DFT results

According to DFT-HSE06, Pb₂AsVO₆ in P4/mmm has a calculated band gap of 0.00 eV. Experimentally, Ag2CO3 (monoclinic, P21/m) has a band gap of 2.5 eV. According to DFT-PBE, Ag2CO3 in C2/m has a calculated band gap of 0.43 eV. At the DFT-r2SCAN level, ZrNb₂TiSi₄ in Pmm2 shows a calculated band gap of 0.00 eV. According to DFT-HSE06, a sheet of WSeTe has a calculated band gap of 1.96 eV. According to DFT (LDA), SnMoSe₂Te₂ in P6̄m2 has a calculated band gap of 0.00 eV. According to DFT-HSE06, HfZr₂TiO₈ in Pm has a calculated band gap of 5.01 eV. According to HSE06@PBE, MgCd₂ZnO₄ in P3m1 has a calculated band gap of 1.82 eV. According to PBE+D4, B₂NAs in Pmm2 (in the B₂NP lattice) has a calculated band gap of 0.00 eV. At the SCAN level, FeYAsS in P4/nmm (spins antiparallel between neighbouring (001) planes) shows a calculated band gap of 0.00 eV. According to optB88-vdW, Cd₃Sn₂MgO₆ in P4mm has a calculated band gap of 0.00 eV. At the DFT-PBE level, CrWCN in P3m1 shows a calculated band gap of 0.00 eV. At the GW (G0W0@PBE) level, CdZn₃S₃Se in R3m shows a calculated band gap of 2.42 eV. At the DFT-HSE06 level, a 2D sheet of Sn₄SSe₇ shows a calculated band gap of 1.42 eV. At the HSE06@PBE level, BaSrF₂Cl₂ in Imma (uniaxial strain ε = +1.5% along [001]) shows a calculated band gap of 7.08 eV. Measurements on unstrained KBe2BO3F2 (R32) find an optical gap of 8.43 eV (UV absorption edge). According to DFT-r2SCAN, KBBF (KBe₂BO₃F₂) (-0.75% isotropic strain within the (0001) plane) has a calculated band gap of 6.59 eV. According to DFT-r2SCAN, Na3H6TaO7 in R3 (+2.4% biaxial strain in the (0001) plane) has a calculated band gap of 4.82 eV.